HSE06 hybrid DFT run on InSbSTe2, 2D slab finished: computed energy band gap = 1.0 eV
r2SCAN meta-GGA run on Hg2ZnS3 (I-4m2) finished: cell volume per atom = 24 Å3/atom
MACE-MPA-0 (machine-learned potential) run on NiFeCo (I4mm) finished: G_H = 71.88 GPa, Young's modulus (Voigt–Reuss–Hill average) = 189.4 GPa, single-crystal elastic constant C11 = 299.1 GPa, single-crystal elastic constant C12 = 70.51 GPa, single-crystal elastic constant C13 = 141.6 GPa, single-crystal elastic constant C33 = 251.7 GPa; vs measured: NiFeCo (alloy, Fm-3m): Young's modulus = 174 GPa (isotropic average from single-crystal sound velocities); NiFeCo (Fm-3m): shear modulus = 60 GPa (polycrystal)
PBE+U+D3(BJ) run on AgAu3O2 (No. 166) finished: CBM effective mass = 0.86 mₑ
MACE-MPA-0+D3(BJ) (machine-learned potential) run on LaPb2NbO6 (No. 38), +1.5% equibiaxial strain in (001) finished: strain energy = 3.000 meV per atom, mean in-plane stress (negative in compression) = 1.760 GPa
GGA-PBEsol run on BaMo6S8 (R-3), +0.8% biaxial strain in the (0001) plane finished: lattice parameter along the a axis = 9.229 angstrom, cell parameter along the c axis = 11.70 angstrom, D_calc = 5.597 g/cm³, average nearest-neighbour interatomic distance = 2.434 angstrom, minimum first-shell distance around S = 2.367 angstrom, longest S bond length in the first coordination shell = 2.575 angstrom; vs measured: unstrained BaMo6S8 (rhombohedral, R-3): a = 9.31, c = 11.7 Å (hexagonal axes)
PBE+U run on Gd2SnSi2 (No. 127) finished: total magnetic moment per atom = 0.0 μB/atom
PBE+D3(BJ) run on Bi3SbSeTe5 (No. 6), -1.6% strain applied along the [100] axis finished: cell volume per atom = 32 Å3/atom
GGA-PBE run on TaNb3W4Mo4 (No. 8), +3% strain applied along the [100] axis finished: cell volume per atom = 17 Å3/atom
GGA-PBEsol run on Ag2In2Sn (No. 8), +2% (100) biaxial strain, out-of-plane dimension fixed finished: average DOS within approximately ±0.2 eV of the Fermi level = 0.388 states/eV per atom, strain energy = 7.493 meV per atom, mean in-plane stress (negative in compression) = 2.597 GPa
RPBE run on Ag4CTe6O (P-62m) finished: average DOS within approximately ±0.4 eV of the Fermi level = 0.491 states/eV per atom
GW (G0W0 from PBE) run on GeSi5 (No. 119) finished: computed energy band gap = 1.0 eV
GGA-PBE run on NaLaZr2O6 (No. 121), -2% equibiaxial strain in (001) finished: strain energy = 9.931 meV per atom, mean in-plane stress (negative in compression) = -5.794 GPa
SevenNet-l3i5 (machine-learned potential) run on SmPtSi3 (I4mm), -0.5% biaxial strain in the (001) plane finished: strain energy = 0.332 meV per atom, mean in-plane stress (negative in compression) = -0.590 GPa
PBE0@PBE run on MgCdZn2O4 (Pm), +1.5% shear strain between [100] and [010] finished: computed minimum direct energy gap = 3.053 eV
r2SCAN meta-GGA run on c-boron nitride, -1.5% equibiaxial strain in (111) finished: cell volume per atom = 6 Å3/atom; vs measured: unstrained BN (F-43m): volume = 5.91 Å³/atom (diffraction)